Simulation summary

Calculations on a 2D sheet of Sb₂SeTe₂ (uniaxially strained by +3% along a shortest lattice vector) with PBEsol yield a theoretical minimum direct band gap of 0.814 eV.
With GFN1-xTB (tight binding), we obtain for a 2D sheet of W₃S₄Se₂ (uniaxially strained by +3% along a shortest lattice vector, transverse dimensions unchanged) a theoretical minimum direct band gap of 1.883 eV.
Calculations on Ba2SrHf3O9 [P4/mmm] with HSEsol yield a theoretical minimum direct band gap of 5.306 eV.
With HSEsol, we obtain for Bi₂YAlO₆ [P4/mmm] a theoretical minimum direct band gap of 0.698 eV.
Calculations on Pb₅S₄Se [Immm] with PBE yield a theoretical minimum direct band gap of 0.467 eV.
With HSE03, we obtain for quartz-type AlAsO₄ ((0001) biaxial strain, ε = +2%) a theoretical minimum direct band gap of 5.427 eV.
With GW (G0W0 from PBE), we obtain for cubic SrTiO₃ (uniaxial strain ∥ [001]: +2%) a theoretical minimum direct band gap of 3.536 eV. Experiment gives unstrained SrTiO3 (perovskite, Pm-3m) a smallest direct gap of 3.75 eV (ellipsometry).
With PBE, we obtain for SnGeSi₂O₈ [C2] a theoretical minimum direct band gap of 3.417 eV.
Calculations on YLuSc₂O₆ [P6̄m2] (at the lattice parameters of LaYSc₂O₆) with WC yield a theoretical minimum direct band gap of 3.048 eV.
With PBEsol, we obtain for ScInGa₂Al₂N₆ [Cm] a theoretical minimum direct band gap of 2.123 eV.
Calculations on Ag2InAlO4 [P-6m2] with PBE yield a theoretical minimum direct band gap of 1.153 eV.
With HSE06@PBE, we obtain for GeSi2N4 [P21/m] (+3% biaxial strain in the (001) plane, other dimensions held) a theoretical minimum direct band gap of 4.791 eV.
Calculations on a 2D sheet of As₂S₃ (uniaxial strain of +2% in the sheet plane, transverse to the shortest primitive vector) with HSE06@PBE yield a theoretical minimum direct band gap of 3.259 eV.
With HSE06@PBE, we obtain for a 2D sheet of GeBiSbSe₄ a theoretical minimum direct band gap of 1.380 eV.
Calculations on GaAl₂N₃ [C222] (+3% biaxial strain in (100), no Poisson relaxation) with r²SCAN yield a theoretical minimum direct band gap of 3.265 eV. Experiment gives GaAl2N3 (alloy, P63mc) a band gap of 4.87 eV (film, optical transmittance and reflectance).
With HSE06@PBE, we obtain for AlGaO₃ [R3̄] a theoretical minimum direct band gap of 5.962 eV. In experiments on AlGaO3 (alloy, R-3c), the band gap is 6.45 eV (film, XPS energy-loss onset).
Calculations on InGaN₂ [R3m] with PBEsol (remark: doubtful: the gap is so narrow that the bands may be crossed or inverted) yield a theoretical minimum direct band gap of 0.138 eV. Measurements on In0.5Ga0.5N (alloy, wurtzite, P63mc) find a band gap of 1.75 eV (film, 295 K, optical absorption).
Calculations on 51R-SiC with HSE06 yield a theoretical minimum direct band gap of 4.104 eV. When SiC (3C, F-43m) is measured, the smallest direct gap is 6.0 eV (298 K).
With HSE06, we obtain for LaYAl₂O₆ [I4̄2m] (uniaxial [100] strain of +1.6%, laterally clamped) a theoretical minimum direct band gap of 5.206 eV.
With LAK, we obtain for a 2D sheet of SrBiTe₂F a theoretical minimum direct band gap of 0.833 eV.
Calculations on Ti₃Si₃N₈ [P6̄] (at the lattice parameters of Ge₃Si₃N₈) with HSE03 yield a theoretical minimum direct band gap of 3.328 eV.
With r²SCAN+rVV10, we obtain for Ba₂AlTaO₆ [P4/mmm] a theoretical minimum direct band gap of 1.679 eV.
Calculations on Ba2LaTaO6 [R-3] (+4.5% biaxial strain in the (0001) plane) with PW91 yield a theoretical minimum direct band gap of 3.257 eV.
With HSE06, we obtain for vacancy-ordered double perovskite Rb₂SnCl₆ (uniaxial [110] strain of +3%, laterally clamped) a theoretical minimum direct band gap of 3.878 eV. Experimentally, unstrained Rb2SnCl6 (Fm-3m) has an optical gap of 4.42 eV (powder, diffuse reflectance).
With GW (G0W0 from PBE), we obtain for brucite MgH₂O₂ (+4.5% [0001]/[11̄00] shear strain) a theoretical minimum direct band gap of 7.412 eV.
With optB88-vdW, we obtain for 2H-WSe₂ (uniaxial strain ∥ [11̄00]: +2%) a theoretical minimum direct band gap of 1.482 eV. When unstrained WSe2 (2H, P63/mmc) is measured, the smallest direct gap is 1.71 eV (77 K, A exciton transition energy, exciton binding not added).
With HSE03, we obtain for Ti₂N₂O [Cmc2₁] (uniaxial [100] strain of +2%, laterally clamped) a theoretical minimum direct band gap of 3.007 eV.
Calculations on ScAlN₂ [R3̄m] with HSE06 yield a theoretical minimum direct band gap of 3.890 eV.
With HSE06@PBE, we obtain for WMo₃S₈ [Pmm2] ((010) biaxial strain, ε = +1%) a theoretical minimum direct band gap of 2.025 eV.
Calculations on BiTeCl [P63mc] (+1.5% uniaxial strain along [0001], other dimensions held) with HSEsol yield a theoretical minimum direct band gap of 1.807 eV. When unstrained BiTeCl (polar hexagonal layered, P63mc) is measured, the band gap is 0.7 eV (optical spectroscopy).
With HSE06, we obtain for PbMg₂SSe₂ [P3̄m1] a theoretical minimum direct band gap of 2.200 eV.
With TPSS, we obtain for InGa₂AlSb₄ [Pmm2] (external pressure of 2 GPa) a theoretical minimum direct band gap of 0.484 eV.